DFT results

## PdIr(10-11) surface (space group R-3m), 9.4 Å slab
r²SCAN results
density of electronic states g(E) within roughly 0.2 eV on either side of the Fermi level: 1.221 states/eV per atom

## ZrWN2 (space group P-6m2)
GGA-PBEsol results
density of electronic states g(E) within roughly 0.2 eV on either side of the Fermi level: 0.391 states/eV per atom
Fermi-surface average of v_F: 6.048 10⁵ m/s

## Ru(110) surface (space group Fm-3m), 9.3 Å slab
optB86b-vdW results
density of electronic states g(E) within roughly 0.2 eV on either side of the Fermi level: 1.357 states/eV per atom

## Au2PbP2 (space group Cmcm)
DFT-LDA results
density of electronic states g(E) within roughly 0.2 eV on either side of the Fermi level: 0.314 states/eV per atom

## L21 TiCo2Sn
GGA-PBEsol results
density of electronic states g(E) within roughly 0.2 eV on either side of the Fermi level: 0.427 states/eV per atom
Fermi-surface average of v_F: 2.666 10⁵ m/s
spin polarisation in the vicinity of the Fermi level: 27.95 %
highest spin magnetic moment among all atomic sites: 1.011 μ_B
measured: ordered moment 1.03 μB (for Co, Moment per Co)

## MoGeSi(100) surface (space group I4mm), 4.9 Å slab
GGA-PBE results
density of electronic states g(E) within roughly 0.2 eV on either side of the Fermi level: 0.933 states/eV per atom

## rock-salt NbC(001) surface (space group Fm-3m), 17.8 Å slab
GGA-PBE results
density of electronic states g(E) within roughly 0.2 eV on either side of the Fermi level: 0.379 states/eV per atom

## TaNbN (space group P3m1)
r²SCAN results
density of electronic states g(E) within roughly 0.2 eV on either side of the Fermi level: 0.369 states/eV per atom
Fermi-surface average of v_F: 6.687 10⁵ m/s

## CuSe (space group P4/nmm), 2D slab, number of layers: 2
PBE+D3(BJ) results
density of electronic states g(E) within roughly 0.2 eV on either side of the Fermi level: 0.672 states/eV per atom

## MoNbAs2(10-10) surface (space group P-3m1), 11.5 Å slab
GGA-PBEsol results
density of electronic states g(E) within roughly 0.2 eV on either side of the Fermi level: 0.561 states/eV per atom

## VMo2GeSi5 (space group Cm)
r²SCAN results
density of electronic states g(E) within roughly 0.2 eV on either side of the Fermi level: 0.324 states/eV per atom

## Ag3Au, (111) surface slab, about 7 Å thick, with magnesium in place of the outermost silver
GGA-PBE results
density of electronic states g(E) within roughly 0.2 eV on either side of the Fermi level: 0.397 states/eV per atom

## TiAl(11-20) surface (space group P-6m2), 5.7 Å slab
GGA-PBEsol results
density of electronic states g(E) within roughly 0.2 eV on either side of the Fermi level: 0.702 states/eV per atom

## CaF2-type CoSi2(111) surface, 18.6 Å slab
r²SCAN results
density of electronic states g(E) within roughly 0.2 eV on either side of the Fermi level: 0.467 states/eV per atom

## NdRh2Si2(100) surface (space group I4/mmm), 6.1 Å slab
GGA-PBEsol results
remark: doubtful
density of electronic states g(E) within roughly 0.2 eV on either side of the Fermi level: 0.613 states/eV per atom

## AgCuSn, (001) surface slab, about 13 Å thick, with indium in place of the outermost tin
r²SCAN results
density of electronic states g(E) within roughly 0.2 eV on either side of the Fermi level: 0.440 states/eV per atom

## Ta2NbC3(001) surface (space group Immm), 9.4 Å slab
r²SCAN results
density of electronic states g(E) within roughly 0.2 eV on either side of the Fermi level: 0.344 states/eV per atom

## YCBr (space group C2/m), 2D slab, number of layers: 1
PBE+D3(BJ) results
density of electronic states g(E) within roughly 0.2 eV on either side of the Fermi level: 0.267 states/eV per atom

## NbVP2(010) surface (space group Imm2), 4.9 Å slab
GGA-PBE results
density of electronic states g(E) within roughly 0.2 eV on either side of the Fermi level: 0.972 states/eV per atom

## Mn3FeTe4(10-10) surface (space group P-3m1), 10.6 Å slab
optB88-vdW results
density of electronic states g(E) within roughly 0.2 eV on either side of the Fermi level: 0.788 states/eV per atom
spin polarisation in the vicinity of the Fermi level: -8.79 %
highest spin magnetic moment among all atomic sites: 3.787 μ_B

## BeSiCTe (space group R3m), 2D slab, number of layers: 3
r²SCAN+D3(BJ) results
density of electronic states g(E) within roughly 0.2 eV on either side of the Fermi level: 0.145 states/eV per atom

## Al2NP(10-10) surface (space group R-3m), 4.6 Å slab
PBE+D3(BJ) results
remark: doubtful: the k-mesh, or the interpolation on it, may be too coarse
density of electronic states g(E) within roughly 0.2 eV on either side of the Fermi level: 0.311 states/eV per atom

## Cu3Se2 (space group P-421m)
vdW-DF-C09 results
density of electronic states g(E) within roughly 0.2 eV on either side of the Fermi level: 0.821 states/eV per atom

## W2MoGeSi5 (space group Cm)
r²SCAN results
density of electronic states g(E) within roughly 0.2 eV on either side of the Fermi level: 0.075 states/eV per atom